We ran PBE0@PBE on ZnGeO3 (Ibam) (on the lattice of ZnSiO3) and found that its calculated smallest direct gap is 5.058 eV. When TiSiN2O (P21) is calculated with r2SCAN meta-GGA, the calculated smallest direct gap is 2.880 eV. When Li₇NbO₆ (R3) is calculated with PW91, the calculated smallest direct gap is 4.085 eV. When GeSiO₄ (P-42₁m) (+1% uniaxial deformation along [001]) is calculated with DFT (PBEsol), the calculated smallest direct gap is 2.853 eV. We ran HSE06 hybrid DFT on dipotassium telluride (Fm-3m) and found that its calculated smallest direct gap is 2.915 eV. We ran vdW-DF on CdSn₅O₆ (Cm) (in the unit cell of MgSn₅O₆) (remark: doubtful: the gap is so narrow that the bands may be crossed or inverted) and found that its calculated smallest direct gap is 1.213 eV. When silicon(IV) oxide (Fd-3m) (+2.4% uniaxial deformation along [111]) is calculated with DFT (PBEsol), the calculated smallest direct gap is 5.321 eV. In experiments on unstrained SiO2 (P42/mnm), the optical gap is 8.75 eV (single crystal, 290 K, optical absorption threshold). We ran B3LYP on magnesium monosulfide (P6₃mc) (biaxially strained by +2% in the (0001) plane) and found that its calculated smallest direct gap is 4.729 eV. We ran HSE06 hybrid DFT on Ga₄P₂AsSb (Amm2) and found that its calculated smallest direct gap is 0.899 eV. When GeHf₂O₆ (C222) (biaxially strained by +0.5% in the (100) plane) is calculated with r2SCAN+rVV10, the calculated smallest direct gap is 4.876 eV. We ran GW (G0W0 from PBE) on cubic strontium titanium trioxide (biaxially strained by +0.8% in the (110) plane) and found that its calculated smallest direct gap is 3.575 eV. Experiment gives unstrained SrTiO3 (perovskite, Pm-3m) a smallest direct gap of 3.75 eV (ellipsometry). When InAl2P3 (P3m1) (-3.6% biaxial strain in the (0001) plane) is calculated with DFT (PBE), the calculated smallest direct gap is 1.708 eV.